First-principles data

Task: estimate the DFT-PBEsol result for a copper substitutional on zinc in tetragonal MgHg2Zn2Se5 (#119) (1 in 10) (remark: doubtful: the moment doesn't fit the electron count, so bands are partly filled on this k-mesh).
Answer: theoretical largest eigenvalue gap in the neighborhood of the Fermi level 0.248 eV and theoretical gap between the highest occupied and lowest unoccupied levels 0.000 eV

Q: What does DFT-HSE06 give for the neutral gallium self-interstitial in monoclinic GaAl4P4As (#8) (30-atom cell)?
A: The theoretical largest eigenvalue gap in the neighborhood of the Fermi level is 1.442 eV and the theoretical gap between the highest occupied and lowest unoccupied levels is 0.000 eV.

Task: estimate the DFT-HSE06 result for a neutral vacant oxygen site (site 1 of 2) in rhombohedral Ge2HfTiO6 (#160) (40-atom cell).
Answer: theoretical largest eigenvalue gap in the neighborhood of the Fermi level 1.954 eV and theoretical gap between the highest occupied and lowest unoccupied levels 1.954 eV

Q: What does WC give for a palladium substitutional on indium in rhombohedral In2S3 (#167) (25% Pd)?
A: The theoretical largest eigenvalue gap in the neighborhood of the Fermi level is 0.580 eV and the theoretical gap between the highest occupied and lowest unoccupied levels is 0.000 eV.
When undoped In2S3 (I41/amd) is measured, the band gap is 2.12 eV (powder, optical characterisation).

Task: estimate the r2SCAN+rVV10 result for a neutral vacant lead site in monoclinic AgPbBr3 (#6) (35-atom cell).
Answer: theoretical largest eigenvalue gap in the neighborhood of the Fermi level 2.879 eV and theoretical gap between the highest occupied and lowest unoccupied levels 0.000 eV

Q: What does HSE12s give for monoclinic HZn2BO4 (#4)?
A: The theoretical largest eigenvalue gap in the neighborhood of the Fermi level is 5.253 eV and the theoretical gap between the highest occupied and lowest unoccupied levels is 5.253 eV.
As measured, it has a band gap of 5.33 eV (powder, 295 K, diffuse reflectance).

Q: What does evGW0@r2SCAN give for a neutral aluminum antisite on the indium site (site 3 of 4) in orthorhombic In5Al3As8 (#16) (32-atom cell)?
A: The theoretical largest eigenvalue gap in the neighborhood of the Fermi level is 1.157 eV and the theoretical gap between the highest occupied and lowest unoccupied levels is 1.157 eV.

Q: What does DFT-HSE06 give for the neutral sulfur self-interstitial in orthorhombic Cd2Zn3S3Se2 (#44) (30-atom cell)?
A: The theoretical largest eigenvalue gap in the neighborhood of the Fermi level is 2.033 eV and the theoretical gap between the highest occupied and lowest unoccupied levels is 2.033 eV.

Q: What does DFT-PBEsol give for a phosphorus substitutional on selenium (site 1 of 6) in trigonal Cd4Se3Te (#156) (1 in 18) (remark: doubtful)?
A: The theoretical largest eigenvalue gap in the neighborhood of the Fermi level is 0.252 eV.

Q: What does HISS give for trigonal K2Pb2AsSb (#156)?
A: The theoretical largest eigenvalue gap in the neighborhood of the Fermi level is 0.683 eV and the theoretical gap between the highest occupied and lowest unoccupied levels is 0.683 eV.

Q: What does DFT-PBEsol give for a neutral tantalum antisite on the indium site in tetragonal InTaO4 (#109) (24-atom cell) (remark: doubtful: the moment doesn't fit the electron count, so bands are partly filled on this k-mesh)?
A: The theoretical largest eigenvalue gap in the neighborhood of the Fermi level is 2.423 eV and the theoretical gap between the highest occupied and lowest unoccupied levels is 0.000 eV.

Q: What does DD-r2SCANH give for a neutral gallium antisite on the indium site in tetragonal InGa2AlP4 (#82) (40-atom cell)?
A: The theoretical largest eigenvalue gap in the neighborhood of the Fermi level is 2.485 eV and the theoretical gap between the highest occupied and lowest unoccupied levels is 2.485 eV.

Task: estimate the DFT-PBEsol result for an antimony substitutional on zinc in cubic Hg3ZnS4 (#215) (1 in 4).
Answer: theoretical largest eigenvalue gap in the neighborhood of the Fermi level 0.534 eV and theoretical gap between the highest occupied and lowest unoccupied levels 0.000 eV

Task: estimate the DFT-HSE06 result for Mg2Zn2Se3Te (Cm).
Answer: theoretical largest eigenvalue gap in the neighborhood of the Fermi level 2.436 eV and theoretical gap between the highest occupied and lowest unoccupied levels 2.436 eV

Q: What does DD-r2SCANH give for Bi substituting for Sn in MgTl2SnS4 (I-42m) (1 in 4)?
A: The theoretical largest eigenvalue gap in the neighborhood of the Fermi level is 1.115 eV, the theoretical gap between the highest occupied and lowest unoccupied levels is 1.115 eV, the total spin magnetic moment of the cell is 1 Bohr magnetons and the max. atomic spin moment m_s is 0.186 Bohr magnetons.

Q: What does DFT-HSE06 give for a neutral vacant hydrogen site (5-fold site) in tetragonal Fr2MgH4 (#139) (63-atom cell)?
A: The theoretical largest eigenvalue gap in the neighborhood of the Fermi level is 2.422 eV, the theoretical gap between the highest occupied and lowest unoccupied levels is 1.158 eV, the total spin magnetic moment of the cell is 1 Bohr magnetons and the max. atomic spin moment m_s is 0.023 Bohr magnetons.

Q: What does DFT-HSE06 give for Pb substituting for Ga in In2GaAlAs4 (I-42m) (1 in 5)?
A: The theoretical largest eigenvalue gap in the neighborhood of the Fermi level is 0.490 eV and the max. atomic spin moment m_s is 0.049 Bohr magnetons.

Q: What does DFT-HSE06 give for a sulfur substitutional on oxygen (4-fold site) in post-perovskite MgGeO3 (#63) (1 in 18)?
A: The theoretical largest eigenvalue gap in the neighborhood of the Fermi level is 2.830 eV and the theoretical gap between the highest occupied and lowest unoccupied levels is 2.830 eV.
In the lab, undoped MgGeO3 (Pbca) shows an optical gap of 5.68 eV (polycrystal, 295 K, diffuse reflectance).

Task: estimate the r2SCAN+D3(BJ) result for monoclinic HfPt3S3Se5 (#8).
Answer: theoretical largest eigenvalue gap in the neighborhood of the Fermi level 0.402 eV and theoretical gap between the highest occupied and lowest unoccupied levels 0.402 eV

Task: estimate the DFT-r2SCAN result for Sn substituting for Ga in LiAgGa2S4 (I-42m) (1 in 8).
Answer: theoretical largest eigenvalue gap in the neighborhood of the Fermi level 0.995 eV and theoretical gap between the highest occupied and lowest unoccupied levels 0.000 eV

Q: What does LMBJ give for an iridium substitutional on rhodium (site 1 of 2) in triclinic RhSi3As2 (#1) (1 in 6)?
A: The theoretical largest eigenvalue gap in the neighborhood of the Fermi level is 0.768 eV and the theoretical gap between the highest occupied and lowest unoccupied levels is 0.768 eV.

Q: What does TASK give for orthorhombic Y3Sc2In2N7 (#44)?
A: The theoretical largest eigenvalue gap in the neighborhood of the Fermi level is 1.629 eV and the theoretical gap between the highest occupied and lowest unoccupied levels is 1.629 eV.

Task: estimate the DFT-HSE06 result for a vanadium substitutional on copper in 2H delafossite YCuO2 (1 in 8) (remark: doubtful).
Answer: theoretical largest eigenvalue gap in the neighborhood of the Fermi level 1.288 eV
When undoped YCuO2 (phase not stated) is measured, the optical gap is 3.5 eV.

Q: What does DFT-HSE06 give for triclinic MnGa2S2Se2 (#1)?
A: The theoretical largest eigenvalue gap in the neighborhood of the Fermi level is 2.803 eV, the theoretical gap between the highest occupied and lowest unoccupied levels is 2.803 eV and the max. atomic spin moment m_s is 4.489 Bohr magnetons.

Q: What does LC-ωPBE give for a bismuth substitutional on magnesium (site 2 of 2) in triclinic MgTiSiO5 (#1) (1 in 4) (remark: doubtful)?
A: The theoretical largest eigenvalue gap in the neighborhood of the Fermi level is 6.328 eV.

Q: What does r2SCAN+rVV10 give for a neutral vacant lead site in orthorhombic PbN2S2 (#19) (40-atom cell)?
A: The theoretical largest eigenvalue gap in the neighborhood of the Fermi level is 1.000 eV and the theoretical gap between the highest occupied and lowest unoccupied levels is 0.141 eV.

Task: estimate the revPBE0 result for a selenium substitutional on tellurium (5-fold site) in monoclinic CsRbTe3 (#9) (1 in 18).
Answer: theoretical largest eigenvalue gap in the neighborhood of the Fermi level 1.797 eV and theoretical gap between the highest occupied and lowest unoccupied levels 1.797 eV

Task: estimate the TASK result for triclinic Zn10STe9 (#1).
Answer: theoretical largest eigenvalue gap in the neighborhood of the Fermi level 2.016 eV and theoretical gap between the highest occupied and lowest unoccupied levels 2.016 eV

Q: What does DFT-HSE06 give for an yttrium substitutional on barium in hexagonal BaGaBO3F2 (#176) (1 in 6)?
A: The theoretical largest eigenvalue gap in the neighborhood of the Fermi level is 6.472 eV and the theoretical gap between the highest occupied and lowest unoccupied levels is 0.000 eV.

Task: estimate the optB88-vdW result for stannite Cu2ZnGeTe4.
Answer: theoretical largest eigenvalue gap in the neighborhood of the Fermi level 0.469 eV and theoretical gap between the highest occupied and lowest unoccupied levels 0.000 eV

Q: What does DFT-HSE06 give for a neutral sulfur antisite on the selenium site in monoclinic Pb4S2SeTe (#5) (32-atom cell)?
A: The theoretical largest eigenvalue gap in the neighborhood of the Fermi level is 0.936 eV and the theoretical gap between the highest occupied and lowest unoccupied levels is 0.936 eV.

Task: estimate the DFT-r2SCAN result for a neutral Al-on-In antisite (site 4 of 4) in In4AlPAs4 (Cm) (30-atom cell).
Answer: theoretical largest eigenvalue gap in the neighborhood of the Fermi level 0.706 eV and theoretical gap between the highest occupied and lowest unoccupied levels 0.706 eV